Computed values

ZnMgSe2 [P3m1], +1.5% axial strain in the [11-20] direction | RPBE+D3 | m_e* 0.14 m₀
Co2NiCu [Imm2] | MACE-MPA-0 (machine-learned potential) | formation energy 0.1 eV atom⁻¹
InBNP [P3m1] | PET-MAD-S 1.6+D3(BJ) (machine-learned potential) | second-order elastic constant C44 24.09 GPa | Poisson's ratio (Hill) 0.320 | longitudinal wave speed c_L in a polycrystal 6.454 km/s | shear sound speed (polycrystalline) 3.322 km/s | elastic-constant Debye temperature T_D 463.0 K
Cd2HgZn3S6 [P3m1], on the lattice of Cd2HgZn3Se6 | PBE+D3(BJ) | computed minimum direct energy gap 0.570 eV
matlockite-type SrFCl [P4/nmm] | GW (G0W0@PBE) | computed band-gap energy 8.7 eV
Si [Pm-3m] | AM05+SOC (remark: doubtful) | mean density of states in a window of roughly ±0.4 eV centred on E_F 0.444 states/eV per atom
α-Sn [Fd-3m], +0.8% uniaxial strain along [001] | PBE | volume 37 Å3/atom [observed: unstrained Sn (Fd-3m): volume = 34.19 Å³/atom (diffraction)]
Pt2ZrSe6 [P-3m1], biaxial ε_∥ = -1.2%, (0001) plane | rev-vdW-DF2 | lattice constant a 3.715 angstrom | c 16.59 angstrom | mass density 7.999 g cm⁻³ | mean distance to the closest neighbouring atom 2.578 angstrom | shortest Pt nearest-neighbour distance 2.518 angstrom | longest center-to-vertex distance in the Pt coordination polyhedron 2.527 angstrom
PbCdSTe [R3m] | r2SCAN | volume 27 Å3/atom
SnHfTe4, nanosheet | PBEsol+SOC (remark: doubtful) | mean density of states in a window of roughly ±0.2 eV centred on E_F 0.330 states/eV per atom
MoPAs [Cm], +2.4% [100] uniaxial strain, lateral dimensions fixed | PBE | mean density of states in a window of roughly ±0.2 eV centred on E_F 0.345 states/eV per atom | energy difference ΔE with respect to the unstrained lattice 8.859 meV/atom | applied uniaxial stress (σ > 0 for tension) 6.975 GPa
AsGa3N4 [P3m1] | r2SCAN | volume 13 Å3/atom
Sn3GeSi2N8 [Pm], biaxial ε_∥ = -0.75%, (001) plane | PBE | energy difference ΔE with respect to the unstrained lattice 1.228 meV/atom | mean in-plane stress σ_∥ (positive = tensile) -1.742 GPa
Ga2GeSiO7 [Cm] | r2SCAN+D3(BJ)-ATM (remark: doubtful) | hole effective mass m_h* harmonically averaged over directions 2.109 m₀
scheelite-type ReNaO4 | LAK (remark: doubtful: the result may have an error that comes from the set-up or the analysis) | computed minimum direct energy gap 2.532 eV
ScMgKN2 [P-4m2], +0.8% axial strain in the [001] direction | PBE+rVV10L | computed minimum direct energy gap 2.260 eV
inverse spinel Ga2MgO4 [Imma], +2.25% axial strain in the [001] direction | HSE06@PBE | computed minimum direct energy gap 4.311 eV
RbO [P-62m] | PBEsol | computed minimum direct energy gap 2.017 eV
chalcopyrite CuGaSe2 [I-42d], +1% uniaxial strain along [110], other dimensions held | HSEsol | computed band-gap energy 1.2 eV [observed: unstrained CuGaSe2 (chalcopyrite, I-42d): band gap = 1.67 eV (direct)]
CoLa2O4 [Cmce], input geometry: Cmc2_1, No. 36 | SevenNet-l3i5 (machine-learned potential) | ΔE (vs. I4/mmm phase) -17.15 meV/atom
Ga6In2Se5S3 [P3m1], external pressure of 0.5 GPa | PBE+D3(BJ) | lattice constant a 3.762 angstrom | c 31.58 angstrom | mass density 4.887 g cm⁻³ | mean distance to the closest neighbouring atom 2.471 angstrom | shortest In nearest-neighbour distance 2.504 angstrom | longest center-to-vertex distance in the In coordination polyhedron 2.610 angstrom
Re3B [Cmcm] | PBE | volume 13 Å3/atom [observed: volume = 12.21 Å³/atom (diffraction)]
Ti4LiNaO8 [F-43m] | MACE-MPA-0 (machine-learned potential) | volume 11 Å3/atom
Sc2CH2 [I-4m2] | vdW-DF-cx | volume 17 Å3/atom
SnGeBi4Te8 [C2/m] | PBE | shortest Te nearest-neighbour distance 3.008 angstrom | longest center-to-vertex distance in the Te coordination polyhedron 3.377 angstrom
GeSn3O4 [P4mm] | rVV10 | formation energy -1.4 eV atom⁻¹
Sn3Ag7Au2 [Amm2], strained +3.6% in shear between [010] and [100] | PET-OMAD-S (machine-learned potential) | energy difference ΔE with respect to the unstrained lattice 0.989 meV/atom | τ 0.539 GPa
GaInSc2O6 [R3], +3% [1-100] uniaxial strain, lateral dimensions fixed | PBEsol | lowest zone-center optical phonon frequency (negative if imaginary) 139.3 cm^-1 | average high-frequency dielectric constant 4.853 | directionally averaged long-wavelength refractive index 2.203
GeSi3 [P3m1], (0001) biaxial strain, ε_∥ = +3%, ε_⊥ = 0 | PBE (remark: doubtful: the gap is so narrow that the bands may be inverted) | hole effective mass m_h* harmonically averaged over directions 0.148 m₀
B2Te5 [I4/m] | PBE | elastic-constant Debye temperature T_D 195.0 K
HfAl2PbO6 [I-42m] | PBEsol | hole effective mass m_h* harmonically averaged over directions 0.733 m₀
SnSiC2 [R3m] | r2SCAN | mean density of states in a window of roughly ±0.2 eV centred on E_F 0.060 states/eV per atom